Simulation summary

## CuGa4AlTe8 in P-42m
SCAN+rVV10 results
remark: doubtful: it includes the strain energy of another functional's geometry
enthalpy of formation: -0.3 eV/atom

## V2Si5C7 in R3m
PET-OMat-S (machine-learned potential) results
C44: 71.31 GPa
Poisson's ratio (Voigt–Reuss–Hill average): 0.268
aggregate compressional wave velocity V_P: 9.821 km/s
shear sound speed (polycrystalline): 5.527 km/s
elastic Debye temperature θ_D: 827.6 K

## C6H6AlIO2 in P-1, triclinic
HSE06+D3 results
cell parameter a: 5.269 Å
unit cell dimension b: 7.722 Å
lattice parameter c: 10.18 Å
theoretical density: 2.203 g/cc
average nearest-neighbor distance: 1.200 Å
minimum first-shell distance around Al: 1.704 Å

## HfTaSnS6 in P3m1, trigonal
rev-vdW-DF2 results
V/N: 21 Å3/atom

## CuVAl in I4mm, tetragonal
TM results
remark: doubtful: it includes the strain energy of another functional's geometry
enthalpy of formation: -0.1 eV/atom

## VTi2SiC4 in P3m1, trigonal
SCAN results
density of electronic states g(E) within roughly 0.2 eV on either side of the Fermi level: 0.406 states/eV per atom

## Hf3PtSe8 in P1, triclinic, (001) biaxial strain, ε = -2%
M06-SX results
calculated E_gap: 1.1 eV

## CaClI in C2/m, monoclinic
HSE06+D3(BJ) results
remark: doubtful
average electron effective mass: 0.71 m_e

## Co3GaAl2 in I4/mmm, tetragonal, I4/mmm-ordered, unlike-pair fraction 56%
DFT-PBEsol results
reflectivity at 589 nm: 47.72 %
index of refraction n for 589 nm light: 2.666
Im(ñ) at 589 nm: 2.638
index of refraction n for 193 nm light: 2.632
Im(ñ) at 193 nm: 2.417

## Ga2CS in I-42d, tetragonal, constrained to the Al2CS lattice
MS2 results
average electron effective mass: 0.34 m_e

## CoNi2In4 in R-3m, rhombohedral
DFT-PBEsol results
V/N: 18 Å3/atom

## Pd3Tl2SeS in R3m, rhombohedral
BEEF-vdW results
V/N: 22 Å3/atom

## Ti2Fe2In in P4/mbm, tetragonal
DFT-PBEsol results
remark: doubtful: two programs disagree under PBEsol
reflectivity at 589 nm: 55.67 %
Im(ñ) at 589 nm: 3.355

## V5CrMn6 in Immm, orthorhombic
DFT (r2SCAN) results
density of electronic states g(E) within roughly 0.4 eV on either side of the Fermi level: 0.570 states/eV per atom

## C7H5NO5 in P-1, triclinic, (001) biaxial strain, ε = -1.5%
rVV10 results
V/N: 10 Å3/atom
experiment: unstrained C7H5NO5 (P-1): volume = 10.21 Å³/atom (298 K, diffraction)

## U3O8 (triuranium octoxide) in Cmmm, orthorhombic, C222 starting geometry
DFT-PBEsol results
remark: doubtful
density of electronic states g(E) within roughly 0.4 eV on either side of the Fermi level: 0.905 states/eV per atom
spin polarisation near the Fermi level: 70.03 %

## CsHAs2MoO9 in P2_1/c, monoclinic
mBEEF results
calculated E_g^dir: 3.496 eV

## MgBi2N in P6_3/mmc, hexagonal
DFT-PBEsol results
enthalpy of formation: 0.4 eV/atom

## LaCoGa6 in P4/mmm, tetragonal
HSE03 results
remark: without LO-TO splitting
ω_max(Γ): 260 cm⁻¹

## Cs2PdF3Br in Amm2, orthorhombic
hybrid DFT (HSE06) results
cell parameter a: 4.169 Å
unit cell dimension b: 10.71 Å
lattice parameter c: 8.584 Å
theoretical density: 4.411 g/cc
average nearest-neighbor distance: 2.349 Å

## D022 tantalum trialuminide
DFT (r2SCAN) results
remark: without LO-TO splitting
ω_max(Γ): 369 cm⁻¹

## ZrNbSi in P-62m, hexagonal
hybrid DFT (HSE06) results
density of electronic states g(E) within roughly 0.2 eV on either side of the Fermi level: 0.817 states/eV per atom

## C4H12Si in Pnma, orthorhombic, P = 8 GPa
DFT (LDA) results
hole conductivity effective mass (directional harmonic mean): 1.266 m_e

## NaCu2LaSb2 in P-3m1, trigonal
revTPSS results
density of electronic states g(E) within roughly 0.2 eV on either side of the Fermi level: 0.146 states/eV per atom